Q: What does MACE-MPA-0+D3(BJ) (machine-learned potential) give for ordered Hf0.25Zr0.75Se2 (space group P-3m1) ((0001) in-plane biaxial strain of +1.5%)?
A: The volume is 25.1 Å³ per atom.

Task: estimate the LAK result for T1-phase NaNbO3 (space group Cmcm).
Answer: calculated smallest direct gap 2.421 eV
Experimentally, NaNbO3 (Pbcm) has a smallest direct gap of 4.45 eV (295 K, spectroscopic ellipsometry).

Q: What does MACE-MPA-0+D3(BJ) (machine-learned potential) give for Cd2O6SiTi (space group Fm-3m) (remark: without LO-TO splitting)?
A: The highest zone-center phonon is 869 cm⁻¹.

Q: What does DFT (PBE) give for cubic lead titanium oxide (space group Pm-3m)?
A: The bulk modulus is 174 GPa.
As measured, PbTiO3 (tetragonal perovskite, P4mm) has a bulk modulus of 82.4 GPa (Birch-Murnaghan fit, K0' assumed 4.0, X-ray diffraction compression).

Q: What does PET-OMAD-S (machine-learned potential) give for Hf2NbO8Zr (space group Amm2) ((010) in-plane biaxial strain of +0.5%)?
A: The volume is 10.8 Å³ per atom.

Q: What does DFT (PBEsol) give for Co3Ni2Si10 (space group R-3m) ([1-100] axis strained uniaxially by -1%)?
A: The volume is 12.6 Å³ per atom.

Q: What does DFT (PBE) give for V2Se5 (space group I4/mmm) (at 4 GPa) (remark: doubtful: the k-mesh, or the interpolation on it, may be too coarse)?
A: The density of states within about 0.2 eV of the Fermi level is 0.712 states/eV per atom.

Task: estimate the PBEsol0 result for gallium iron oxide (space group R32).
Answer: calculated smallest direct gap 4.557 eV and largest spin moment on one atom 3.928 μB
As measured, FeGaO3 (Pc2_1n, Pna21) has an ordered moment of 3.9 μB (for Fe, Fe1 site). As measured, FeGaO3 (rhombohedral, R3c) has a band gap of 2.26 eV (film, nanostructure, UV-vis absorption).

Task: estimate the r2SCAN+D3(BJ) result for wurtzite GaP (space group P63mc).
Answer: hole mass (harmonic mean over directions) 0.269 m_e
Experiment gives GaP (F-43m) a hole mass of 0.6 m_e (single value).

Task: estimate the DFT (PBE) result for HfTiSi2 (space group Cmmm).
Answer: formation energy -0.46 eV per atom

Q: What does DFT-LDA give for ordered Mg0.5Zn2.5Bi2 (space group P-42m) (remark: doubtful)?
A: The density of states within about 0.2 eV of the Fermi level is 0.280 states/eV per atom.

Task: estimate the DFT (PBE) result for FeNiPdPt (space group Pmmm) ([010] axis strained uniaxially by -1%).
Answer: volume 13.6 Å³ per atom

Task: estimate the DFT-LDA result for InSbSeTe2 (space group R3m) ([1-100] axis strained uniaxially by +0.75%).
Answer: energy relative to the unstrained cell 0.300 meV/atom and uniaxial stress, positive in tension 0.449 GPa

Q: What does PET-OMat-S (machine-learned potential) give for Pt2S4Se2Ta (space group P-3m1) (remark: doubtful: it includes the strain energy of another functional's geometry)?
A: The formation energy is -0.54 eV per atom.

Q: What does DFT (PBE) give for Cr2Tl (space group I4/mmm) (under biaxial strain of +3% in the (001) plane, other dimensions fixed)?
A: The density of states within about 0.2 eV of the Fermi level is 1.087 states/eV per atom, the mean Fermi velocity is 2.730 10⁵ m/s, the energy relative to the unstrained cell is 26.76 meV/atom and the mean in-plane stress, positive in tension is 9.007 GPa.

Task: estimate the DFT (PBE) result for C5Hf3Nb3 (space group Cm) ((100) in-plane biaxial strain of -1%).
Answer: volume 12.8 Å³ per atom